Relaxed structures from a DFT study of Sc on C's site in Si2CN4 (Aea2)

They can include metastable forms and reference structures, such as a clean host or a free molecule. Learned potentials proposed many of the starting structures, and made any amorphous part.

A periodic cell (C11N48ScSi24, charge -1), relaxed in r2SCAN with forces of up to 0.23 eV/Å left:
84
Lattice="10.9346 0 0 5.4673 -6.963 -7.2743 5.4673 6.963 -7.2743" pbc="T T T"
C 16.398 -0.002 -14.318
Sc 10.929 0.002 -12.858
N 19.73 -1.079 -11.978
N 13.056 1.074 -11.983
C 13.621 -0.012 -11.916
C 19.171 0.01 -11.911
N 14.087 -1.115 -11.807
N 18.717 1.117 -11.8
Si 7.668 -4.102 -9.703
Si 13.174 -4.145 -9.709
Si 10.433 -2.867 -9.727
Si 15.89 -2.835 -9.702
Si 16.901 2.837 -9.699
Si 11.426 2.867 -9.726
Si 14.189 4.108 -9.705
Si 8.686 4.152 -9.708
N 10.862 -1.208 -9.612
C 10.933 0 -9.58
N 11.003 1.208 -9.587
N 16.263 -1.195 -9.522
C 16.4 0.002 -9.524
N 16.536 1.199 -9.488
N 14.366 -3.159 -8.954
N 8.913 -3.148 -8.959
N 7.49 3.17 -8.955
N 12.944 3.157 -8.961
N 11.651 -3.798 -8.946
N 17.104 -3.765 -8.941
N 10.207 3.8 -8.947
N 15.688 3.773 -8.942
Si 11.475 -4.147 -7.272
Si 8.725 -2.816 -7.278
Si 14.181 -2.768 -7.282
Si 7.675 2.774 -7.285
Si 13.135 2.818 -7.282
Si 10.383 4.143 -7.272
Si 5.873 -4.122 -7.229
Si 15.982 4.129 -7.229
N 13.497 -1.218 -7.119
C 8.337 0.013 -7.088
C 13.52 -0.011 -7.09
N 8.345 1.218 -7.132
N 11.041 -5.764 -7.008
N 8.363 -1.19 -6.996
N 13.509 1.192 -7.013
N 10.82 5.76 -7.013
N 5.184 -5.483 -6.719
N 5.737 5.493 -6.726
N 7.491 -3.755 -6.559
N 15.736 -2.817 -6.569
N 6.121 2.829 -6.568
N 14.365 3.76 -6.557
N 13.003 -3.824 -6.531
N 10.255 -3.166 -6.536
N 11.604 3.162 -6.538
N 8.856 3.822 -6.53
Si 13.097 -4.161 -4.855
Si 7.574 -4.144 -4.905
Si 10.358 -2.826 -4.851
Si 4.871 -2.734 -4.864
Si 6.051 2.736 -4.865
Si 11.498 2.82 -4.853
Si 14.28 4.14 -4.903
Si 8.763 4.16 -4.855
N 10.599 -1.166 -4.58
C 10.931 -0.004 -4.605
N 11.264 1.158 -4.583
N 5.032 -1.123 -4.366
C 5.466 0 -4.415
N 5.902 1.122 -4.371
N 6.128 -3.662 -4.103
N 11.607 -3.741 -4.103
N 3.401 -3.252 -4.098
N 8.871 -3.315 -4.104
N 7.519 3.26 -4.098
N 12.984 3.31 -4.105
N 4.792 3.656 -4.103
N 10.249 3.731 -4.103
N 8.286 -1.22 -2.286
C 2.717 0.021 -2.262
C 8.21 -0.014 -2.267
N 2.635 1.226 -2.277
N 2.823 -1.182 -2.222
N 8.107 1.189 -2.225

A periodic cell (C11N48ScSi24, charge +1), relaxed in r2SCAN with forces of up to 0.23 eV/Å left:
84
Lattice="10.9346 0 0 5.4673 -6.963 -7.2743 5.4673 6.963 -7.2743" pbc="T T T"
C 16.369 0.043 -14.321
N 13.827 -1.208 -11.869
N 18.95 1.201 -11.89
C 13.731 -0.01 -11.799
C 19.08 0.007 -11.823
N 19.195 -1.189 -11.691
N 13.647 1.189 -11.66
Si 7.594 -4.225 -9.685
Si 13.058 -4.04 -9.659
Si 8.818 4.044 -9.671
Si 14.272 4.249 -9.664
Si 10.305 -2.784 -9.636
Si 15.879 -2.828 -9.634
Si 11.57 2.787 -9.632
Si 16.937 2.841 -9.632
N 16.295 -1.184 -9.384
C 10.921 0.007 -9.36
C 16.368 0.027 -9.383
N 10.487 -1.122 -9.348
N 11.35 1.138 -9.311
N 16.433 1.242 -9.33
N 17.007 -3.946 -8.913
N 11.578 -3.661 -8.889
N 8.821 -3.32 -8.892
N 14.336 -3.163 -8.912
N 7.552 3.151 -8.915
N 13.072 3.3 -8.9
N 10.311 3.714 -8.906
N 15.856 4.051 -8.923
N 16.309 -6.286 -7.477
Si 5.905 -4.58 -7.256
Si 11.414 -4.077 -7.227
Si 8.596 -2.912 -7.219
Si 14.231 -2.823 -7.217
Si 7.661 2.813 -7.219
Si 13.267 2.911 -7.224
Si 10.446 4.151 -7.247
Si 15.975 4.543 -7.178
N 5.607 6.202 -7.207
N 11.04 -5.719 -7.014
N 8.133 -1.28 -7
N 14.03 -1.137 -6.962
C 8.011 -0.071 -7.01
C 13.841 0.063 -6.998
N 7.872 1.134 -6.966
N 13.662 1.265 -6.98
N 10.754 5.806 -7.046
N 7.465 -4.029 -6.495
N 12.925 -3.696 -6.48
N 15.697 -3.436 -6.492
N 10.176 -3.119 -6.472
N 11.712 3.244 -6.504
N 6.184 3.385 -6.484
N 8.949 3.716 -6.487
N 14.421 3.987 -6.492
Si 4.987 -2.895 -4.861
Si 11.472 2.872 -4.858
Si 7.697 -4.208 -4.789
Si 13.131 -4.13 -4.825
Si 10.399 -2.803 -4.801
Si 5.962 2.857 -4.846
Si 8.736 4.129 -4.824
Si 14.188 4.197 -4.793
N 5.375 -1.228 -4.723
C 5.477 -0.018 -4.734
C 10.928 0.023 -4.653
N 5.578 1.192 -4.703
N 10.993 1.216 -4.74
N 10.872 -1.171 -4.359
N 3.457 -3.201 -4.076
N 8.874 -3.111 -4.063
N 12.983 3.137 -4.083
N 7.489 3.184 -4.07
N 10.254 3.787 -4.052
N 6.188 -3.836 -4.039
N 11.619 -3.777 -4.049
N 4.757 3.81 -4.038
N 2.202 0.998 -2.304
C 2.744 -0.097 -2.231
N 3.081 -1.242 -2.112
N 8.736 -0.986 -2.149
C 8.189 0.119 -2.147
N 7.763 1.229 -2.106
Sc 11.017 -0.4 -1.902

A periodic cell (C11N48ScSi24, charge +3), relaxed in r2SCAN with forces of up to 0.10 eV/Å left:
84
Lattice="10.9346 0 0 5.4673 -6.963 -7.2743 5.4673 6.963 -7.2743" pbc="T T T"
C 16.516 -0.077 -14.342
N 21.44 0.143 -14.236
N 19.152 1.183 -12.075
N 13.83 -1.262 -11.919
C 13.681 -0.068 -11.893
N 19.267 -1.213 -11.773
C 19.199 -0.022 -11.832
N 13.534 1.127 -11.808
Si 14.231 4.131 -9.763
Si 7.698 -4.212 -9.689
Si 13.196 -4.08 -9.698
Si 10.43 -2.809 -9.671
Si 15.93 -2.811 -9.73
Si 11.498 2.801 -9.704
Si 16.986 2.76 -9.731
Si 8.747 4.122 -9.68
N 16.388 -1.207 -9.491
C 16.423 -0.005 -9.479
N 10.769 -1.193 -9.367
C 10.995 -0.008 -9.394
N 11.218 1.177 -9.357
N 16.458 1.203 -9.408
N 11.668 -3.805 -8.957
N 17.108 -3.815 -8.953
N 8.919 -3.233 -8.951
N 14.402 -3.097 -8.953
N 7.558 3.068 -8.969
N 13.004 3.262 -8.95
N 10.272 3.763 -8.957
N 15.763 3.8 -8.968
Si 11.542 -4.203 -7.3
Si 6.008 -4.063 -7.275
Si 8.772 -2.916 -7.271
Si 14.265 -2.705 -7.279
Si 7.718 2.693 -7.294
Si 13.128 2.849 -7.29
Si 15.824 3.73 -7.307
Si 10.383 4.083 -7.284
Sc 13.952 -6.101 -7.056
N 11.594 -5.928 -7.068
N 15.977 -5.603 -7.113
N 13.741 -1.141 -6.958
C 8.2 -0.121 -6.992
C 13.695 0.065 -7.023
N 7.947 1.061 -7
N 13.656 1.273 -7.026
N 10.638 5.77 -7.014
N 8.438 -1.301 -6.919
N 13.121 -3.859 -6.574
N 7.543 -3.906 -6.538
N 10.29 -3.346 -6.534
N 15.787 -3.032 -6.515
N 6.2 3.147 -6.5
N 11.65 3.204 -6.521
N 8.905 3.669 -6.53
N 14.361 3.872 -6.516
Si 10.446 -2.882 -4.884
Si 11.494 2.762 -4.854
Si 8.772 4.091 -4.868
Si 7.694 -4.232 -4.848
Si 13.209 -4.105 -4.84
Si 5.003 -2.776 -4.812
Si 6.027 2.799 -4.79
Si 14.231 4.102 -4.788
N 10.855 -1.268 -4.673
C 10.991 -0.068 -4.692
N 11.123 1.131 -4.657
N 5.565 1.211 -4.558
C 5.483 0.009 -4.529
N 5.398 -1.188 -4.425
N 6.181 -3.83 -4.112
N 11.679 -3.846 -4.126
N 3.467 -3.161 -4.094
N 8.933 -3.239 -4.129
N 7.563 3.123 -4.098
N 13.018 3.116 -4.1
N 10.282 3.739 -4.11
N 4.831 3.825 -4.089
N 8.466 -1.136 -2.352
C 8.313 0.047 -2.304
N 2.82 -1.263 -2.075
C 2.698 -0.064 -2.134
N 2.567 1.134 -2.118
N 8.193 1.241 -2.008

A periodic cell (C11N48ScSi24, atomic moments summing to 0.6 μB), relaxed in r2SCAN with forces of up to 0.11 eV/Å left:
84
Lattice="10.9346 0 0 5.4673 -6.963 -7.2743 5.4673 6.963 -7.2743" pbc="T T T"
C 16.396 0 -14.302
Sc 10.93 -0.001 -12.735
N 19.756 -1.054 -11.971
N 13.036 1.052 -11.973
C 13.615 -0.03 -11.908
C 19.179 0.03 -11.906
N 14.056 -1.14 -11.806
N 18.741 1.141 -11.802
Si 7.682 -4.11 -9.709
Si 13.166 -4.148 -9.701
Si 10.43 -2.856 -9.714
Si 15.895 -2.837 -9.696
Si 16.899 2.839 -9.694
Si 11.429 2.858 -9.712
Si 14.176 4.116 -9.71
Si 8.693 4.153 -9.702
N 10.878 -1.207 -9.593
C 10.933 0.001 -9.555
N 10.987 1.209 -9.568
N 16.294 -1.201 -9.496
C 16.399 0.001 -9.505
N 16.505 1.204 -9.474
N 8.905 -3.138 -8.957
N 12.953 3.146 -8.958
N 7.49 3.173 -8.95
N 11.642 -3.801 -8.943
N 17.101 -3.805 -8.947
N 14.368 -3.165 -8.95
N 10.216 3.804 -8.944
N 15.691 3.808 -8.949
Si 5.906 -4.169 -7.258
Si 11.46 -4.147 -7.268
Si 8.711 -2.819 -7.274
Si 14.18 -2.789 -7.278
Si 7.676 2.792 -7.28
Si 13.148 2.822 -7.276
Si 10.399 4.147 -7.269
Si 15.951 4.17 -7.259
N 13.615 -1.204 -7.065
C 8.258 -0.002 -7.053
C 13.598 0.003 -7.054
N 8.235 1.204 -7.078
N 11.031 -5.761 -6.989
N 8.301 -1.206 -6.977
N 13.561 1.208 -6.99
N 10.825 5.762 -6.994
N 5.222 -5.611 -6.789
N 5.7 5.613 -6.793
N 7.494 -3.806 -6.559
N 14.364 3.808 -6.56
N 12.987 -3.813 -6.526
N 10.244 -3.156 -6.536
N 15.727 -2.977 -6.547
N 6.131 2.981 -6.547
N 11.616 3.157 -6.536
N 8.872 3.811 -6.527
Si 7.587 -4.164 -4.894
Si 4.879 -2.761 -4.854
Si 10.351 -2.815 -4.852
Si 6.045 2.762 -4.854
Si 11.507 2.814 -4.852
Si 14.27 4.163 -4.894
Si 13.082 -4.136 -4.848
Si 8.777 4.136 -4.849
N 10.584 -1.159 -4.572
C 10.931 -0.001 -4.596
N 11.277 1.157 -4.572
C 5.465 0 -4.489
N 5.067 -1.136 -4.45
N 5.864 1.136 -4.449
N 6.121 -3.71 -4.106
N 11.595 -3.733 -4.096
N 8.867 -3.318 -4.103
N 3.401 -3.247 -4.093
N 7.522 3.252 -4.092
N 12.99 3.32 -4.103
N 4.801 3.705 -4.107
N 10.261 3.73 -4.096
N 8.26 -1.222 -2.279
C 2.74 0.023 -2.265
C 8.188 -0.016 -2.266
N 2.663 1.228 -2.278
N 2.838 -1.18 -2.22
N 8.091 1.186 -2.222

A periodic cell (C11N48ScSi24, charge +2, atomic moments summing to 0.6 μB), relaxed in r2SCAN with forces of up to 0.19 eV/Å left:
84
Lattice="10.9346 0 0 5.4673 -6.963 -7.2743 5.4673 6.963 -7.2743" pbc="T T T"
C 16.355 0.076 -14.269
N 19.037 1.233 -11.956
C 19.12 0.037 -11.858
N 13.853 -1.236 -11.825
C 13.691 -0.044 -11.769
N 19.202 -1.16 -11.708
N 13.532 1.149 -11.647
Si 7.694 -4.159 -9.694
Si 13.065 -4.072 -9.657
Si 15.901 -2.898 -9.652
Si 8.71 4.096 -9.673
Si 14.241 4.22 -9.681
Si 10.347 -2.718 -9.641
Si 16.942 2.737 -9.648
Si 11.486 2.887 -9.63
N 16.366 -1.277 -9.385
N 10.606 -1.073 -9.365
C 16.398 -0.066 -9.397
N 16.424 1.152 -9.358
C 10.896 0.098 -9.341
N 11.179 1.271 -9.249
N 17.064 -4.025 -8.935
N 11.586 -3.662 -8.899
N 8.841 -3.18 -8.892
N 14.363 -3.21 -8.92
N 7.542 3.068 -8.916
N 13.013 3.341 -8.903
N 10.249 3.892 -8.927
N 15.832 3.955 -8.937
N 16.563 -6.508 -7.611
Si 5.964 -4.475 -7.256
Si 11.432 -4.06 -7.233
Si 8.621 -2.874 -7.205
Si 14.235 -2.805 -7.246
Si 7.655 2.784 -7.211
Si 13.222 2.916 -7.24
Si 10.403 4.204 -7.232
Si 15.941 4.415 -7.194
N 5.417 6.174 -7.134
N 11.088 -5.697 -6.986
N 14.072 -1.116 -7.03
C 13.843 0.078 -7.049
N 13.628 1.274 -7.023
N 10.675 5.849 -6.96
N 8.12 -1.281 -6.894
C 8.001 -0.075 -6.927
N 7.859 1.128 -6.891
N 7.49 -4.033 -6.495
N 12.935 -3.654 -6.487
N 15.705 -3.429 -6.499
N 10.19 -3.115 -6.477
N 11.678 3.259 -6.517
N 6.174 3.362 -6.474
N 8.917 3.72 -6.488
N 14.405 3.978 -6.5
Si 4.963 -2.862 -4.854
Si 11.494 2.854 -4.87
Si 7.67 -4.228 -4.773
Si 13.138 -4.114 -4.841
Si 10.399 -2.845 -4.805
Si 5.952 2.856 -4.823
Si 8.733 4.099 -4.814
Si 14.194 4.228 -4.796
N 5.336 -1.203 -4.742
C 5.43 0.007 -4.734
N 5.514 1.216 -4.683
N 11.154 1.156 -4.745
C 10.995 -0.024 -4.648
N 10.869 -1.215 -4.336
N 11.615 -3.825 -4.053
N 3.428 -3.151 -4.077
N 8.875 -3.16 -4.066
N 7.489 3.151 -4.066
N 12.994 3.171 -4.088
N 10.249 3.709 -4.056
N 6.165 -3.795 -4.044
N 4.766 3.853 -4.043
N 2.731 1.145 -2.277
N 8.807 -1.011 -2.184
C 2.728 -0.048 -2.226
C 8.247 0.093 -2.158
N 2.513 -1.268 -2.132
N 7.812 1.197 -2.081
Sc 11.12 -0.777 -1.999

A periodic cell (C11N48ScSi24, charge -2, atomic moments summing to 0.6 μB), relaxed in r2SCAN with forces of up to 0.26 eV/Å left:
84
Lattice="10.9346 0 0 5.4673 -6.963 -7.2743 5.4673 6.963 -7.2743" pbc="T T T"
C 16.363 -0.019 -14.311
Sc 10.976 -0.154 -12.893
C 19.589 0.184 -12.088
N 19.883 -1.055 -11.984
N 13.642 -1.218 -11.871
N 18.688 1.039 -11.837
C 13.63 -0.01 -11.668
N 13.494 1.168 -11.452
Si 10.442 -2.853 -9.755
Si 14.113 4.008 -9.782
Si 13.12 -4.242 -9.716
Si 7.692 -4.079 -9.7
Si 15.856 -2.887 -9.668
N 11.008 -1.236 -9.677
Si 11.386 2.822 -9.708
Si 16.86 2.789 -9.703
Si 8.659 4.154 -9.717
C 10.956 -0.028 -9.571
N 10.922 1.177 -9.482
N 16.193 -1.246 -9.417
C 16.403 -0.054 -9.441
N 16.615 1.13 -9.398
N 11.609 -3.845 -8.961
N 14.329 -3.264 -8.959
N 8.915 -3.08 -8.978
N 7.432 3.224 -8.952
N 15.599 3.678 -8.98
N 17.094 -3.842 -8.913
N 12.896 3.099 -8.939
N 10.166 3.781 -8.934
N 8.983 -0.879 -7.35
Si 11.427 -4.17 -7.278
Si 14.144 -2.887 -7.285
Si 8.84 -2.574 -7.318
Si 13.095 2.782 -7.264
Si 7.596 2.898 -7.276
Si 10.366 4.132 -7.264
Si 15.824 4.246 -7.331
Si 6.151 -3.997 -7.161
C 8.479 0.202 -7.172
N 16.262 5.804 -7.179
N 13.659 -1.264 -7.099
C 13.566 -0.061 -7.066
N 10.942 -5.777 -7.026
N 13.462 1.141 -6.981
N 8.019 1.293 -6.954
N 10.842 5.738 -6.994
N 6.076 3.145 -6.552
N 12.953 -3.884 -6.534
N 15.652 -3.169 -6.543
N 7.507 -3.14 -6.499
N 10.277 -3.14 -6.54
N 11.556 3.118 -6.518
N 14.295 3.766 -6.546
N 8.836 3.851 -6.519
N 6.458 -5.343 -6.205
Si 7.452 -4.285 -5.066
Si 4.838 -2.854 -4.853
Si 5.983 2.749 -4.9
Si 14.24 4.221 -4.893
Si 13.057 -4.26 -4.841
Si 10.305 -2.868 -4.835
Si 11.461 2.815 -4.826
Si 8.683 4.139 -4.83
N 5.024 -1.19 -4.605
C 5.381 -0.043 -4.636
C 10.919 -0.022 -4.559
N 5.723 1.111 -4.606
N 10.645 -1.198 -4.549
N 11.2 1.161 -4.519
N 8.8 -3.315 -4.168
N 11.554 -3.816 -4.105
N 6.093 -3.703 -4.058
N 3.339 -3.262 -4.097
N 7.491 3.122 -4.112
N 12.947 3.333 -4.09
N 4.765 3.663 -4.115
N 10.204 3.758 -4.088
N 8.206 -1.31 -2.289
C 8.121 -0.111 -2.257
C 2.774 0.051 -2.28
N 2.707 1.259 -2.296
N 2.881 -1.151 -2.246
N 8.013 1.096 -2.183

A periodic cell (C11N48ScSi24, charge -5), relaxed in r2SCAN with forces of up to 0.13 eV/Å left:
84
Lattice="10.9346 0 0 5.4673 -6.963 -7.2743 5.4673 6.963 -7.2743" pbc="T T T"
C 16.37 -0.04 -14.386
Sc 10.884 -0.136 -12.806
C 19.7 0.253 -12.166
N 19.821 -1.071 -11.958
N 18.627 0.955 -11.824
N 13.551 -1.121 -11.674
N 13.379 1.21 -11.467
C 13.031 0.004 -11.16
C 11.723 -0.11 -10.134
N 11.291 -1.326 -9.905
Si 10.52 -2.769 -9.803
Si 11.44 2.661 -9.777
Si 14.103 4.015 -9.772
Si 13.118 -4.218 -9.726
Si 7.708 -4.076 -9.695
Si 15.847 -2.852 -9.661
N 11.17 1.005 -9.687
Si 16.856 2.806 -9.691
Si 8.692 4.092 -9.717
C 16.385 -0.028 -9.393
N 16.192 -1.222 -9.33
N 16.578 1.157 -9.345
N 11.607 -3.872 -8.961
N 8.95 -3.075 -8.997
N 15.597 3.7 -8.974
N 17.094 -3.819 -8.919
N 14.327 -3.251 -8.947
N 12.891 3.131 -8.918
N 7.419 3.247 -8.935
N 10.161 3.615 -8.932
Si 11.432 -4.187 -7.286
Si 14.117 -2.882 -7.277
Si 8.854 -2.6 -7.335
N 8.967 -0.896 -7.312
Si 13.073 2.803 -7.255
Si 7.616 2.938 -7.25
Si 10.341 4.099 -7.288
Si 15.82 4.24 -7.303
Si 6.129 -3.975 -7.157
C 8.534 0.22 -7.186
N 10.866 5.719 -7.179
N 13.584 -1.265 -7.105
C 13.5 -0.059 -7.066
N 16.294 5.778 -7.141
N 10.941 -5.799 -7.036
N 13.408 1.142 -6.963
N 8.143 1.345 -6.999
N 15.644 -3.091 -6.555
N 6.074 3.093 -6.55
N 12.952 -3.906 -6.527
N 7.526 -3.188 -6.514
N 10.289 -3.153 -6.536
N 11.536 3.134 -6.492
N 14.287 3.749 -6.531
N 8.81 3.95 -6.49
N 6.347 -5.317 -6.202
Si 7.41 -4.351 -5.035
Si 4.807 -2.833 -4.85
Si 5.991 2.741 -4.883
Si 14.229 4.252 -4.872
Si 13.057 -4.357 -4.831
Si 10.311 -2.882 -4.829
Si 11.41 2.862 -4.799
Si 8.599 4.335 -4.767
N 10.686 -1.195 -4.569
N 4.868 -1.139 -4.627
C 5.351 -0.037 -4.64
C 10.878 -0.001 -4.564
N 5.824 1.07 -4.601
N 11.072 1.2 -4.507
N 8.81 -3.284 -4.152
N 11.557 -3.825 -4.094
N 6.095 -3.588 -4.063
N 3.318 -3.285 -4.105
N 7.509 3.098 -4.127
N 12.926 3.29 -4.082
N 4.722 3.573 -4.111
N 10.181 3.848 -4.079
N 8.221 -1.285 -2.284
N 2.667 1.224 -2.265
N 2.984 -1.178 -2.224
C 8.147 -0.087 -2.243
C 2.804 0.019 -2.25
N 8.055 1.121 -2.162

A periodic cell (C11N48ScSi24, charge -4, atomic moments summing to 0.6 μB), relaxed in r2SCAN with forces of up to 0.16 eV/Å left:
84
Lattice="10.9346 0 0 5.4673 -6.963 -7.2743 5.4673 6.963 -7.2743" pbc="T T T"
C 16.379 -0.035 -14.383
Sc 11.022 -0.188 -12.758
C 19.582 0.141 -12.058
N 19.802 -1.112 -11.946
N 18.681 1.016 -11.835
N 13.5 -1.114 -11.73
N 13.381 1.214 -11.487
C 13.031 0.014 -11.17
C 11.715 -0.093 -10.15
N 11.266 -1.309 -9.956
Si 10.521 -2.767 -9.806
Si 11.439 2.679 -9.783
Si 14.106 4.027 -9.771
Si 13.123 -4.213 -9.729
Si 7.705 -4.079 -9.687
Si 15.85 -2.85 -9.665
N 11.151 1.021 -9.717
Si 16.861 2.816 -9.692
Si 8.697 4.105 -9.711
C 16.394 -0.027 -9.406
N 16.597 1.158 -9.386
N 16.204 -1.22 -9.334
N 11.613 -3.854 -8.961
N 14.33 -3.242 -8.954
N 8.95 -3.072 -9.006
N 15.605 3.71 -8.97
N 17.088 -3.828 -8.92
N 12.895 3.132 -8.925
N 7.425 3.248 -8.94
N 10.166 3.626 -8.935
Si 11.437 -4.182 -7.29
Si 14.126 -2.867 -7.287
Si 8.853 -2.622 -7.336
N 8.917 -0.922 -7.291
Si 13.063 2.793 -7.265
Si 7.625 2.929 -7.256
Si 10.342 4.106 -7.289
Si 15.827 4.212 -7.294
Si 6.106 -4.006 -7.161
C 8.514 0.206 -7.175
N 10.869 5.723 -7.166
N 13.569 -1.264 -7.108
C 13.493 -0.059 -7.068
N 5.351 5.754 -7.06
N 10.965 -5.795 -7.026
N 13.406 1.141 -6.966
N 8.155 1.342 -7
N 15.651 -3.075 -6.561
N 6.078 3.074 -6.557
N 12.964 -3.901 -6.531
N 7.541 -3.273 -6.53
N 10.296 -3.149 -6.538
N 11.536 3.137 -6.495
N 14.285 3.737 -6.536
N 8.809 3.95 -6.497
N 6.261 -5.338 -6.173
Si 7.408 -4.34 -5.03
Si 4.817 -2.811 -4.856
Si 6.009 2.73 -4.886
Si 14.232 4.171 -4.878
Si 13.061 -4.285 -4.84
Si 10.307 -2.868 -4.833
Si 11.399 2.864 -4.804
Si 8.595 4.34 -4.78
N 10.689 -1.187 -4.571
N 4.85 -1.122 -4.628
C 5.352 -0.029 -4.63
C 10.879 0.007 -4.562
N 5.84 1.07 -4.579
N 11.075 1.207 -4.499
N 8.811 -3.277 -4.152
N 11.562 -3.815 -4.1
N 6.104 -3.564 -4.066
N 3.329 -3.275 -4.103
N 7.516 3.104 -4.129
N 12.921 3.297 -4.08
N 4.731 3.567 -4.12
N 10.181 3.868 -4.087
N 8.232 -1.277 -2.267
N 2.671 1.23 -2.262
N 2.975 -1.173 -2.218
C 8.151 -0.079 -2.233
C 2.803 0.025 -2.248
N 8.054 1.129 -2.151

A periodic cell (C11N48ScSi24, charge +1), relaxed in r2SCAN with forces of up to 0.23 eV/Å left:
84
Lattice="10.9346 0 0 5.4673 -6.963 -7.2743 5.4673 6.963 -7.2743" pbc="T T T"
C 16.343 0.08 -14.282
C 19.115 0.046 -11.872
N 19.002 1.241 -11.943
N 13.851 -1.225 -11.829
C 13.67 -0.036 -11.779
N 19.224 -1.149 -11.739
N 13.497 1.155 -11.653
Si 7.684 -4.146 -9.711
Si 13.044 -4.073 -9.673
Si 15.898 -2.905 -9.659
Si 10.328 -2.712 -9.656
Si 16.918 2.776 -9.653
Si 8.696 4.131 -9.693
Si 14.238 4.231 -9.689
Si 11.475 2.903 -9.644
N 16.338 -1.265 -9.408
N 10.612 -1.064 -9.405
C 16.387 -0.052 -9.415
C 10.88 0.112 -9.368
N 16.431 1.166 -9.375
N 11.141 1.289 -9.266
N 17.057 -4.032 -8.956
N 11.569 -3.645 -8.909
N 8.819 -3.15 -8.904
N 14.351 -3.22 -8.937
N 7.526 3.106 -8.932
N 13.004 3.341 -8.918
N 10.238 3.912 -8.945
N 15.817 3.982 -8.944
N 16.486 -6.371 -7.609
Si 5.928 -4.627 -7.292
Si 14.237 -2.832 -7.257
Si 13.218 2.913 -7.254
Si 11.408 -4.049 -7.246
Si 8.585 -2.874 -7.211
Si 7.632 2.812 -7.228
Si 10.396 4.206 -7.247
Si 15.946 4.507 -7.197
N 5.5 6.15 -7.192
C 13.826 0.061 -7.07
N 13.605 1.257 -7.052
N 11.051 -5.689 -7.012
N 14.055 -1.133 -7.046
N 10.692 5.848 -6.958
N 8.108 -1.265 -6.899
C 7.992 -0.058 -6.948
N 7.859 1.147 -6.932
N 7.466 -4.038 -6.518
N 12.915 -3.66 -6.501
N 15.696 -3.466 -6.524
N 10.168 -3.106 -6.488
N 11.663 3.25 -6.534
N 6.152 3.362 -6.493
N 8.907 3.737 -6.501
N 14.393 3.965 -6.515
Si 4.95 -2.875 -4.897
Si 5.936 2.86 -4.851
Si 11.481 2.861 -4.879
Si 7.648 -4.219 -4.802
Si 13.12 -4.104 -4.85
Si 10.377 -2.831 -4.813
N 5.32 -1.207 -4.781
C 5.422 0.002 -4.762
Si 8.718 4.108 -4.825
Si 14.187 4.226 -4.825
C 10.979 -0.014 -4.653
N 5.517 1.21 -4.701
N 11.151 1.168 -4.738
N 10.838 -1.203 -4.365
N 6.149 -3.785 -4.057
N 11.597 -3.81 -4.067
N 8.855 -3.159 -4.078
N 3.418 -3.144 -4.095
N 7.471 3.162 -4.082
N 12.977 3.198 -4.104
N 10.234 3.72 -4.071
N 4.75 3.845 -4.053
C 2.752 -0.009 -2.273
N 2.797 1.187 -2.338
N 2.543 -1.223 -2.177
N 8.746 -1.003 -2.206
C 8.194 0.099 -2.178
N 7.735 1.197 -2.114
Sc 11.088 -0.652 -1.934

A periodic cell (C11N48ScSi24, charge +1), relaxed in r2SCAN with forces of up to 0.24 eV/Å left:
84
Lattice="10.9346 0 0 5.4673 -6.963 -7.2743 5.4673 6.963 -7.2743" pbc="T T T"
C 16.326 0.075 -14.299
N 13.66 -1.204 -12.072
C 19.165 0.118 -11.884
N 19.045 1.317 -11.912
N 19.284 -1.081 -11.791
C 13.62 -0.008 -11.778
N 13.531 1.168 -11.582
Si 7.647 -4.161 -9.769
Si 13.107 -4.116 -9.69
Si 15.908 -2.866 -9.66
Si 10.346 -2.787 -9.68
Si 11.459 2.838 -9.671
Si 16.882 2.836 -9.699
Si 8.713 4.157 -9.697
Si 14.184 4.192 -9.72
C 16.425 -0.024 -9.458
N 16.477 1.189 -9.458
N 10.655 -1.152 -9.379
N 16.371 -1.237 -9.415
C 10.852 0.039 -9.397
N 11.042 1.231 -9.354
N 17.053 -4.006 -8.96
N 11.591 -3.737 -8.951
N 14.345 -3.137 -8.966
N 7.51 3.137 -8.973
N 12.991 3.2 -8.958
N 10.246 3.863 -8.96
N 15.715 3.904 -8.97
N 8.831 -3.23 -8.942
Si 5.956 -4.618 -7.282
Si 11.453 -4.064 -7.27
Si 8.614 -2.908 -7.261
Si 14.257 -2.8 -7.278
Si 7.616 2.781 -7.293
Si 13.201 2.901 -7.275
Si 10.394 4.205 -7.284
Si 15.864 4.55 -7.334
N 6.061 -6.417 -7.115
N 5.424 6.176 -7.051
N 11.2 -5.738 -6.999
N 8.154 -1.274 -6.991
N 14.097 -1.11 -7.022
C 8.014 -0.073 -7.014
C 13.822 0.073 -7.019
N 7.857 1.136 -6.985
N 13.564 1.259 -6.966
N 10.435 5.893 -6.992
Sc 7.405 5.975 -6.955
N 14.371 3.993 -6.561
N 7.491 -4.053 -6.531
N 12.939 -3.632 -6.523
N 15.708 -3.452 -6.538
N 10.173 -3.173 -6.534
N 11.649 3.293 -6.549
N 6.194 3.505 -6.543
N 8.857 3.786 -6.548
Si 13.124 -4.038 -4.858
Si 4.96 -2.838 -4.916
Si 10.366 -2.777 -4.865
N 5.545 1.247 -4.859
Si 5.943 2.906 -4.907
Si 11.469 2.876 -4.888
Si 14.189 4.275 -4.865
Si 7.646 -4.179 -4.811
N 5.386 -1.178 -4.811
C 5.466 0.034 -4.846
Si 8.72 4.089 -4.831
C 10.911 0.052 -4.689
N 11.102 1.244 -4.686
N 10.719 -1.139 -4.641
N 6.134 -3.795 -4.083
N 11.597 -3.736 -4.102
N 8.853 -3.159 -4.123
N 3.413 -3.044 -4.11
N 7.474 3.17 -4.105
N 12.965 3.271 -4.137
N 4.75 3.846 -4.093
N 10.234 3.813 -4.096
N 2.707 1.151 -2.495
C 2.719 -0.015 -2.252
N 8.285 -1.16 -2.189
C 8.157 0.037 -2.188
N 8.016 1.234 -2.124
N 2.722 -1.205 -1.893
